Within r2SCAN meta-GGA, the (010) surface of EuF3 (Pnma) (10.5 Å film) is found to have a maximum site-projected spin moment of 5.964 Bohr magnetons.
Within r2SCAN meta-GGA, S replacing O in Rb2In2As2O (C2/m, #12) (substituted fraction x = 1/4) is found to have a lattice parameter a of 13.40 Å, a b of 4.311 Å, a c-axis length of 8.161 Å, a mean distance between the dopant and its 2 nearest neighbours of 2.480 Å and a relative change in mean atomic volume of 3.670 %.
Within HSE06 hybrid DFT, the (001) facet of UWC2 (Pnma, #62) (film thickness 5.5 Å) is found to have a workfunction of 5.03 eV.
Within MS-PBEl, the (010) facet of BaMgAuGa2 (Imm2, #44) (film thickness 11.4 Å) (remark: doubtful: it includes the strain energy of another functional's geometry) is found to have a surface energy per unit area of 0.77 J/m^2.
Within HISS, the (11-20) facet of Ga4BAs4Sb (R3m, #160) (film thickness 3.9 Å) (remark: doubtful: it includes the strain energy of another functional's geometry) is found to have a surface energy per unit area of 0.40 J/m^2.
pyrite-type SnO2 (Pa-3) was studied in DFT-LDA, where its volume equals 11.1 Å3/atom. As measured, SnO2 (P42/mnm) has a volume of 11.91 Å³/atom (diffraction).
Within r2SCAN meta-GGA, the (010) facet of Cs2BaSn2S4 (C2/m, #12) (film thickness 6.2 Å) is found to have an ionization energy of 4.36 eV.
Within MACE-MPA-0 (machine-learned potential), X1-La2SiO5 is found to have an E_f of -3.51 eV per atom.
Within rVV10, a neutral Ga vacancy (next to 1 Ga and 3 Se) in InGa3Se3S (R3m) (32-atom cell, from the pure elements) is found to have an E_f of 2.61 eV.
Within r²SCAN+SOC, O replacing N (next to 1 Hf, 1 Ti and 4 Zr) in ordered Hf0.2Zr0.6Ti0.2N (I4mm, #107) (4% O doping) is found to have an average DOS within approximately ±0.4 eV of the Fermi level of 0.362 states/eV per atom.
Within DFT (PBEsol), HfV2Ga4 (I4/mmm) is found to have a volume of 14.9 Å3/atom.
Within DFT (PBEsol), the (10-10) facet of Zr3Ni4Si2 (P-62m, #189) (film thickness 5.4 Å) is found to have a surface energy per unit area of 2.48 J/m^2.